DFT results

Within PET-OMAD-S (machine-learned potential), RuCoIr2Si8 (P2/m) (-1.5% uniaxial strain along [010]) is found to have an atomic volume of 14 Å^3/atom.

Within LDA, trigonal Te (P3121) (-1% uniaxial strain along [1-100]) is found to have an E_strained − E_unstrained of 0.342 meV/atom and a uniaxial stress σ (positive in tension) of -0.356 GPa.

Within revTPSS, SnPd3 (P-6m2) (ε_biax = +1.2% in the (0001) plane) is found to have a Fermi velocity averaged over the Fermi surface of 4.034 10⁵ m/s.

MoHfO4 (P2_1) was studied in PBEsol, where its DOS near EF (about ±0.4 eV) equals 0.392 states/eV per atom.

Zn2IrLi (Fm-3m) was studied in PBE, where its atomic volume equals 14 Å^3/atom.

Within BLYP, ZnMg2O3 (P-3m1) (ε_biax = +2% in the (0001) plane) is found to have an atomic volume of 12 Å^3/atom.

ordered Ga1.5Al0.5O3 (Cm) (+3% (001) biaxial strain, out-of-plane dimension fixed) was studied in PBE, where its average nearest-neighbor distance equals 1.905 angstrom, its shortest bond length from O to its first coordination sphere equals 1.874 angstrom and its d_max from O to its first coordination shell equals 2.151 angstrom.

Within PBE+D3(BJ), CaCd2As2 (P-3m1) is found to have an atomic volume of 24 Å^3/atom. In the lab, it shows a volume of 23.99 Å³/atom (diffraction).

GaN (ε_biax = -1% in the (0001) plane) was studied in AM05, where its orientationally averaged effective hole mass (harmonic average) equals 0.426 m_e, its E_strained − E_unstrained equals 2.895 meV/atom and its mean biaxial stress (tension positive) equals -4.105 GPa. Experiment gives unstrained GaN (P63mc) a hole mass of 0.6 m_e (300 K).

Sn2ZrPb3O9 (P-3m1) (lattice parameters set to Pb3ZrTi2O9 values) was studied in PBE, where its calculated Eg (direct) equals 2.712 eV.

A 2D sheet of ordered Mo0.25W0.75Se2 was studied in PBEsol, where its ionization potential equals 5.2 eV.

ordered Cd0.5Hg0.5Te (R3m) was studied in PBE, where its atomic volume equals 37 Å^3/atom.

Within r2SCAN, a 2D sheet of ordered In0.75Ga0.25Se0.75S0.25 (under an in-plane biaxial strain of +1.5%) is found to have an E_strained − E_unstrained of 3.576 meV/atom and an average in-plane stress (tensile positive) of 1.163 N/m.

Ta3HfSi4 (Pmm2) was studied in PET-MAD-S 1.6 (machine-learned potential) (remark: doubtful: it relaxed to a cell whose proportions differ from the given one's by over 8%), where its wavenumber of the lowest-lying optical phonon at the Brillouin zone centre (negative if imaginary) equals -80.37 1/cm.

Within PET-OMat-S (machine-learned potential), MoTiCrN3 (P3m1) (remark: without LO-TO splitting) is found to have an ω_max(Γ) of 563 1/cm.

VTi2Hf2Si3 (Pm) (ε_biax = -1.5% in the (010) plane) was studied in PBE, where its net spin moment equals 0.1 μ_B/atom.

Within PBEsol, WTa (Cmmm) is found to have a DOS near EF (about ±0.2 eV) of 0.705 states/eV per atom, a Fermi velocity averaged over the Fermi surface of 6.672 10⁵ m/s, a VRH shear modulus G of 81.81 GPa, a polycrystalline Young's modulus (Hill) of 222.3 GPa, a VRH Poisson's ratio of 0.358 and a longitudinal sound speed in the polycrystalline material of 4.494 km s⁻¹.

Within PBE, ordered SrZr0.5Ti0.5O3 (I4/m) (at p = 4 GPa) is found to have an a-axis length of 5.631 angstrom, a c of 8.103 angstrom, a ρ of 5.304 g/cm^3, an average nearest-neighbor distance of 2.107 angstrom, a shortest bond length from O to its first coordination sphere of 1.968 angstrom and a d_max from O to its first coordination shell of 2.078 angstrom.

Within PET-OMAD-S (machine-learned potential), AuLiZn2 (Fm-3m) is found to have a compression modulus of 90 GPa.

Within r2SCAN, HfTiN2 (P4/nmm) is found to have a calculated band gap of 0.0 eV.

Ta2O5 (Pmmn) (uniaxial [001] strain of -1.5%) was studied in PBEsol, where its calculated band gap equals 2.1 eV. In experiments on unstrained Ta2O5 (Amm2), the band gap is 4.0 eV (powder, diffuse reflectance).

Within PBE, Lu2Fe9Ni3Sb7 (P-6) is found to have an atomic volume of 17 Å^3/atom.

ZrSiC2 (P6_3mc) (ε_biax = -1% in the (10-10) plane) was studied in HSE06@PBE (remark: doubtful: the k-points may have missed a band edge, or a crossing of bands), where its calculated band gap equals 1.4 eV.

IrO2 (P4_2/mnm) (ε_biax = -1% in the (110) plane) was studied in PBEsol, where its calculated band gap equals 0.0 eV. As measured, unstrained IrO2 (rutile, P42/mnm) has a band gap of 0 eV (metallic, no gap).

ordered Ga0.8Al0.2P (Imm2) (-3.6% (001) biaxial strain, out-of-plane dimension fixed) was studied in HSE06@PBE, where its calculated Eg (direct) equals 2.368 eV.

Within B3LYP, ordered Ge0.25Si0.75O2 (C2) (uniaxial [001] strain of -2%) is found to have a calculated band gap of 6.9 eV.

Within PET-OMAD-S (machine-learned potential), a 2D sheet of InI (in-plane uniaxial ε = +0.5%, ⊥ shortest lattice translation) is found to have an E_strained − E_unstrained of 0.025 meV/atom and a uniaxial stress as force per unit width (positive for tension) of 0.027 N/m.

AlGaO3 (R3m) ([1-100] axis strained by -3%, remaining dimensions unchanged) was studied in HSE06@PBE, where its calculated Eg (direct) equals 3.840 eV. As measured, AlGaO3 (alloy, R-3c) has a band gap of 6.45 eV (film, XPS energy-loss onset).

PdPtSi2 (Pmn2_1) (-3% (001) biaxial strain, out-of-plane dimension fixed) was studied in PBE, where its average nearest-neighbor distance equals 2.415 angstrom, its shortest bond length from Si to its first coordination sphere equals 2.409 angstrom and its d_max from Si to its first coordination shell equals 2.735 angstrom.

SbGaAsN (I2_12_12_1) was studied in PBEsol, where its ρ equals 5.980 g/cm^3, its average nearest-neighbor distance equals 2.184 angstrom, its a-axis length equals 4.889 angstrom, its b-axis lattice constant equals 5.601 angstrom, its c equals 11.37 angstrom and its average Sb-site bond length (2 nearest neighbors) equals 2.378 angstrom.

ordered Mg0.5Zn0.5Te (P-4m2) was studied in PBE, where its ρ equals 4.473 g/cm^3, its average nearest-neighbor distance equals 2.725 angstrom, its a-axis length equals 4.474 angstrom, its c equals 6.396 angstrom and its average Mg-site bond length (4 nearest neighbors) equals 2.803 angstrom.

AlCu (Pm-3m) was studied in PBE, where its DOS near EF (about ±0.2 eV) equals 0.344 states/eV per atom.